compound, symmetry, theory, remark, result, experiment
hexagonal Hf3Ru3SiP2, No. 189, DFT-PBE, -, computed electronic band gap 0.00 eV, -
Cs4IBr3, Pm-3m, rev-vdW-DF2, -, V/N 49.9 Å³ per atom, -
cubic CoBe, No. 221, DFT-PBE, -, V/N 8.7 Å³ per atom, volume 8.85 Å³/atom (diffraction)
anti-Ruddlesden-Popper Sr4Sb2O, -, DFT-r2SCAN, -, ρ 4.72 g/cm³; energy above the convex hull of competing phases -84 meV per atom; cohesive energy (E_coh) 3.98 eV atom⁻¹, -
Nb2I2Br5Cl, P1, DFT-r2SCAN, -, V/N 32.9 Å³ per atom, -
orthorhombic copper metasilicate, No. 51, r2SCAN+rVV10, -, "maximum local magnetic moment 0.71 μ_B; net magnetization 0.00 T; lowest energy among non-FM spin configurations, referenced to FM -2 meV per magnetic atom", -
Sc2Ni3B6, Cmmm, DFT-PBE, -, ρ 5.14 g/cm³; energy above the convex hull of competing phases 16 meV per atom; cohesive energy (E_coh) 6.03 eV atom⁻¹; electronic density of states at the Fermi level N(EF) 0.43 per eV per atom, -
tetragonal CsMnAs, No. 129, a test of r2SCAN+rVV10's magnetic order (no splitting calculated), -, average altermagnetic spin splitting (HSE06) 0.000 eV, -
rhombohedral TiNbO2, No. 166, DFT-r2SCAN, -, G-modulus 112 GPa; modulus of elasticity 292 GPa, -
triclinic Tb4Nb2O11, No. 1, DFT-PBE, 4f moments left out, total magnetic moment per atom 0.00 Bohr magnetons per atom, -
rhombohedral indium zinc sulfide, No. 160, DFT-PBE, -, V/N 24.1 Å³ per atom, volume 22.65 Å³/atom (diffraction)
fluorite-type PtGa2, -, DFT-r2SCAN, -, G-modulus 23 GPa; modulus of elasticity 66 GPa, -
trigonal Cs2Ba2V3F12, No. 164, r2SCAN+U, -, ρ 5.09 g/cm³; energy above the convex hull of competing phases 52 meV per atom, -
orthorhombic vanadium(II) fluoride, No. 60, r2SCAN+U, -, V/N 12.3 Å³ per atom, VF2 (P42/mnm): volume 12.44 Å³/atom (diffraction)
CaMgFeF6, P312, PBEsol+U+V (U and V by linear response), -, largest atomic magnetic moment from PBEsol+U+V 3.40 μ_B, -
cubic Pd7Al, No. 225, DFT-PBE, -, total magnetic moment per atom 0.00 Bohr magnetons per atom, -
VCrH4, I41/amd, DFT-r2SCAN, -, formation energy from the elements -0.17 eV atom⁻¹, -
tetragonal Mn2NiGe, No. 123, DFT-r2SCAN, -, "maximum local magnetic moment 3.60 μ_B; net magnetization 0.00 T; Fermi-level spin polarization magnitude 0.0 %; lowest energy among non-FM spin configurations, referenced to FM -84.8 meV per magnetic atom", -
tetragonal KZn2As2, No. 139, r2SCAN+rVV10, -, G-modulus 17 GPa; modulus of elasticity 44 GPa, -
tetragonal chromium diselenide, No. 122, DFT-PBE, -, "maximum local magnetic moment 2.13 μ_B; net magnetization 0.28 T; Fermi-level spin polarization magnitude 100 %; lowest energy among non-FM spin configurations, referenced to FM 89 meV per magnetic atom", -
tetragonal GdScSi, No. 139, DFT-r2SCAN, -, G-modulus 52 GPa; modulus of elasticity 128 GPa, -
rhombohedral Cs4HgAs2, No. 166, DFT-PBE, -, ρ 4.23 g/cm³; energy above the convex hull of competing phases -97 meV per atom; cohesive energy (E_coh) 1.73 eV atom⁻¹, -
trigonal SrGaSnH, No. 156, r2SCANh, -, formation energy from the elements -0.57 eV atom⁻¹, -
LaCrTeO6, P-31c, DFT-r2SCAN, -, computed electronic band gap 2.74 eV, -
rhombohedral Li2MoBr6, No. 148, r2SCAN+U+rVV10, -, V/N 25.5 Å³ per atom, -
monoclinic KBaRuO4, No. 12, DFT-r2SCAN, -, computed smallest valence-to-conduction band separation at the same k-point 0.29 eV, -
W8Os2C7, R-3m, DFT-PBEsol, -, computed electronic band gap 0.00 eV, -
hexagonal TiPdSn, No. 194, DFT-r2SCAN, -, formation energy from the elements -0.54 eV atom⁻¹, -
orthorhombic TaOsGe, No. 62, DFT-PBE, -, total magnetic moment per atom 0.00 Bohr magnetons per atom, -
orthorhombic ScSbSe3, No. 62, DFT-HSE06, -, computed smallest valence-to-conduction band separation at the same k-point 1.72 eV, -
Rb2LiYF6, Fm-3m, DFT-PBE, -, formation energy from the elements -3.33 eV atom⁻¹, -
triclinic Li6BBiN2, No. 1, DFT-r2SCAN, -, electronic part of the relative permittivity at the r²SCAN level 6.12, -